First-principles data

| compound | symmetry | system | method | remark | result | observed |
|---|---|---|---|---|---|---|
| CsMg2Cd2As3 | Pmmm, no. 47 | substitutional mercury on the cadmium site, sublattice concentration 1/8 | hybrid DFT (HSE06) | - | calculated maximum gap around the Fermi energy 1.306 eV; calculated ε(lowest unoccupied) − ε(highest occupied) 1.306 eV | - |
| Cs2UO2Cl4 (cesium uranyl tetrachloride) | C2/m, no. 12 | substitutional nitrogen on the oxygen site, N doping level: 12.5% | hybrid DFT (HSE06) | doubtful | calculated maximum gap around the Fermi energy 2.094 eV | - |
| Zr2N2O | I4/mmm, no. 139 | neutral interstitial zirconium, periodic cell with 25 atoms | hybrid DFT (HSE06) | doubtful: the moment doesn't fit the electron count, so bands are partly filled on this k-mesh | calculated maximum gap around the Fermi energy 1.786 eV; calculated ε(lowest unoccupied) − ε(highest occupied) 0.000 eV; net spin magnetisation per cell 1.5 μ_B; maximum atom-resolved spin moment 0.617 μ_B | - |
| Cd2HgSTe2 | I-4m2, no. 119 | substitutional antimony on the sulfur site, sublattice concentration 1/5 | HISS | - | calculated maximum gap around the Fermi energy 0.437 eV; calculated ε(lowest unoccupied) − ε(highest occupied) 0.437 eV; net spin magnetisation per cell 1 μ_B; maximum atom-resolved spin moment 0.366 μ_B | - |
| LiCdBO3 (lithium cadmium borate) | P-6, no. 174 | substitutional antimony on the cadmium site, sublattice concentration 1/6 | DFT (LDA) | - | calculated maximum gap around the Fermi energy 1.714 eV; calculated ε(lowest unoccupied) − ε(highest occupied) 0.000 eV | - |
| YAlGeO5 | Pbam, no. 55 | substitutional silicon on the aluminum site, sublattice concentration 1/4 | hybrid DFT (HSE06) | - | calculated maximum gap around the Fermi energy 4.487 eV; calculated ε(lowest unoccupied) − ε(highest occupied) 0.379 eV; net spin magnetisation per cell 1 μ_B; maximum atom-resolved spin moment 0.082 μ_B | - |
| Sr4Zr4O11 | P1, no. 1 | neutral vacancy on the zirconium sublattice (site 3 of 4), periodic cell with 38 atoms | LC-ωPBE | - | calculated maximum gap around the Fermi energy 10.58 eV; calculated ε(lowest unoccupied) − ε(highest occupied) 10.58 eV | - |
| CsCuS | Cmcm, no. 63 | substitutional chlorine on the sulfur site, sublattice concentration 1/12 | r2SCAN+rVV10 | doubtful | calculated maximum gap around the Fermi energy 0.695 eV | - |
| K2AuCoO4 | Pm, no. 6 | substitutional manganese on the cobalt site, sublattice concentration 1/4 | r2SCANh | - | calculated maximum gap around the Fermi energy 3.018 eV; calculated ε(lowest unoccupied) − ε(highest occupied) 3.018 eV; net spin magnetisation per cell 10 μ_B; maximum atom-resolved spin moment 3.352 μ_B | - |
| ZrBrCl | - | neutral Cl-on-Br antisite in a sheet, 36-atom cell | HISS | - | calculated maximum gap around the Fermi energy 1.670 eV; calculated ε(lowest unoccupied) − ε(highest occupied) 1.670 eV | - |
| AgAlSSe | I2_12_12_1, no. 24 | - | HISS | - | calculated maximum gap around the Fermi energy 3.255 eV; calculated ε(lowest unoccupied) − ε(highest occupied) 3.255 eV | - |
| tetradymite-type Sb2SeTe2 | R-3m, no. 166 | - | Hartree-Fock | - | calculated maximum gap around the Fermi energy 4.935 eV; calculated ε(lowest unoccupied) − ε(highest occupied) 4.935 eV | band gap = 0.34 eV (296 K, optical transmission) |
| SrCaMnO4 | I4mm | - | DD-r2SCANH | - | calculated maximum gap around the Fermi energy 2.529 eV; calculated ε(lowest unoccupied) − ε(highest occupied) 2.529 eV; maximum atom-resolved spin moment 2.653 μ_B | - |
| Cd5S2Se2Te | Cm | - | hybrid DFT (HSE06) | - | calculated maximum gap around the Fermi energy 1.217 eV; calculated ε(lowest unoccupied) − ε(highest occupied) 1.217 eV | - |
| Bi2O2S (bismuth oxysulfide) | C2/c, no. 15 | substitutional zirconium on the bismuth site, sublattice concentration 1/16 | DFT (r2SCAN) | - | calculated maximum gap around the Fermi energy 1.682 eV; calculated ε(lowest unoccupied) − ε(highest occupied) 0.000 eV | - |
| Ti2Si3C5 | I-4m2, no. 119 | substitutional tantalum on the titanium site, sublattice concentration 1/10 | hybrid DFT (HSE06) | doubtful: the k-mesh, or the interpolation on it, may be too coarse | calculated maximum gap around the Fermi energy 0.912 eV; net spin magnetisation per cell 0.000 μ_B; maximum atom-resolved spin moment 0.000 μ_B | - |